Computed values

Formula & Symmetry & System & Theory & Mean atomic volume [Å³ per atom] & lab value \\
\hline
Mo$_{2}$IrRh & Cmmm & - & PBEsol & 14.4 & - \\
Ga$_{3}$AlP$_{4}$ & P$\bar{4}$m2 & - & LAK & 21.0 & - \\
TiCr2 & Fd-3m & - & HSEsol & 12.7 & TiCr2 (P63/mmc): volume 14.05 Å³/atom (diffraction) \\
CsNaIn$_{2}$O$_{2}$ & Cm & - & PBEsol & 24.3 & - \\
CsZnAs & C2/m & - & PET-MAD-S 1.6 (machine-learned potential) & 32.9 & - \\
In$_{4}$BiSb$_{3}$ & P$\bar{4}$3m & under uniaxial strain of +0.8% in the [001] direction & CAM-B3LYP & 35.4 & - \\
Ta2Co & I4/mcm & - & EAM (force field) & 15.7 & volume 15.49 Å³/atom (diffraction) \\
TaRu$_{3}$Ge$_{2}$ & P4/mmm & - & PET-OMat-S (machine-learned potential) & 14.7 & - \\
AgAuCdGeTe4 & I-4 & - & PET-MAD-S 1.6 (machine-learned potential) & 32.0 & - \\
A15 V3Ga & Pm-3n & -1.5% biaxial strain in the (001) plane & HSE06 & 13.4 & - \\
La$_{2}$SnSe & P4/mmm & - & r2SCAN & 32.4 & - \\
IrInO4 & P21/c & - & r2SCAN & 11.7 & - \\
Rb2PtSe2 & Immm & +3.6% biaxial strain in the (100) plane & PBEsol & 30.4 & - \\
Ca$_{2}$SnGeSe$_{4}$ & P2/m & -0.75% (001) biaxial strain & MACE-MPA-0 (machine-learned potential) & 26.3 & - \\
NbMo$_{4}$Pt$_{2}$Ru & P$\bar{4}$m2 & - & MACE-MPA-0 (machine-learned potential) & 16.0 & - \\
scheelite-type CaMoO4 & I41/a & - & PBEsol & 12.8 & volume 12.99 Å³/atom (298 K, diffraction) \\